{"formula": "sphalerite ZnTe", "case": "ε_biax = +0.75% in the (111) plane", "xc": "DFT (r2SCAN)", "V/N [Å³/atom]": 28.9, "measured": "unstrained ZnTe (F-43m): volume 28.22 Å³/atom (diffraction)"}
{"formula": "monoclinic Ga₃AlN₃As", "sg": "Pm", "case": "ε_biax = -1.2% in the (001) plane", "xc": "DFT (r2SCAN)", "V/N [Å³/atom]": 13.3}
{"formula": "tetragonal Ti₂V₂Ir", "sg": "I4/mmm", "xc": "MACE-MPA-0 (machine-learned potential)", "V/N [Å³/atom]": 14.6}
{"formula": "TeSeO4", "sg": "Pmc21", "xc": "r²SCAN+rVV10", "V/N [Å³/atom]": 14.3, "measured": "TeSeO4 (P1): volume 15.14 Å³/atom (diffraction)"}
{"formula": "tetragonal AgBiF₄", "sg": "I4₁/amd", "case": "ε_biax = +1.6% in the (001) plane", "xc": "r²SCAN+SOC", "V/N [Å³/atom]": 15.4}
{"formula": "triclinic Li₂Sn₂BrCl₅", "sg": "P1", "xc": "DFT (PBEsol)", "V/N [Å³/atom]": 24.7}
{"formula": "InCu4Sn", "sg": "F-43m", "xc": "DFT (r2SCAN)", "V/N [Å³/atom]": 15.0}
{"formula": "tetragonal LiO", "sg": "P4₂/mnm", "case": "ε_biax = -3% in the (001) plane", "xc": "DFT (r2SCAN)", "V/N [Å³/atom]": 9.2, "measured": "unstrained LiO (P63/mmc): volume 8.37 Å³/atom (diffraction)"}
{"formula": "monoclinic Cd₃Sc₃P₃SeS₂", "sg": "Cm", "xc": "BEEF-vdW", "V/N [Å³/atom]": 26.9}
{"formula": "tetragonal Ba₂CaGaO", "sg": "P4/mmm", "xc": "WC", "V/N [Å³/atom]": 28.0}
{"formula": "Ac4Se3SBr4", "sg": "I-42m", "xc": "DFT (r2SCAN)", "V/N [Å³/atom]": 33.9}
{"formula": "tetragonal PdPtNi₂GeSi", "sg": "P4mm", "case": "-2.4% strain applied along the [110] axis", "xc": "MACE-MPA-0 (machine-learned potential)", "V/N [Å³/atom]": 13.3}
{"formula": "tetragonal K₂RbPS₄", "sg": "I-42m", "xc": "SOGGA", "V/N [Å³/atom]": 30.4}
{"formula": "orthorhombic ordered TiP₀.₂₅Sb₀.₇₅", "sg": "Cmmm", "xc": "hybrid DFT (HSE06)", "V/N [Å³/atom]": 19.7}
{"formula": "tetragonal FeRh₄", "sg": "I4/m", "xc": "PET-OMat-S (machine-learned potential)", "remark": "not the ground state", "V/N [Å³/atom]": 13.3}
{"formula": "monoclinic InGaAl₄P₂As₄", "sg": "Cm", "xc": "hybrid DFT (HSE06)", "V/N [Å³/atom]": 22.9}
{"formula": "tetragonal Ga₅NAs₄", "sg": "I-4m2", "xc": "PET-MAD-S 1.6 (machine-learned potential)", "V/N [Å³/atom]": 20.1}
{"formula": "orthorhombic Ti₆Nb₂VZn₃", "sg": "Cmmm", "xc": "DFT (PBEsol)", "V/N [Å³/atom]": 15.6}
{"formula": "rhombohedral K₄ZnSb₂", "sg": "R-3m", "case": "ε_biax = -1% in the (10-10) plane", "xc": "PET-OMAD-S+D3(BJ) (machine-learned potential)", "V/N [Å³/atom]": 38.0}
{"formula": "SrMg2PtCd", "sg": "I4mm", "xc": "PET-OMat-S (machine-learned potential)", "V/N [Å³/atom]": 25.0}
{"formula": "tetragonal CuTl₃Sb₂Te₂", "sg": "P-4m2", "xc": "rev-vdW-DF2", "V/N [Å³/atom]": 36.2}
{"formula": "tetragonal MgBeGe₂As₄", "sg": "I-4", "xc": "DFT (PBEsol)", "V/N [Å³/atom]": 22.0}
{"formula": "SrSn", "sg": "Cmcm", "xc": "DFT (PBEsol)", "V/N [Å³/atom]": 33.6, "measured": "volume 34.25 Å³/atom (diffraction)"}
{"formula": "rhombohedral In₃Al₂Sb₂As₃", "sg": "R3m", "case": "+2% strain applied along the [1-100] axis", "xc": "DFT (PBEsol)", "V/N [Å³/atom]": 28.7}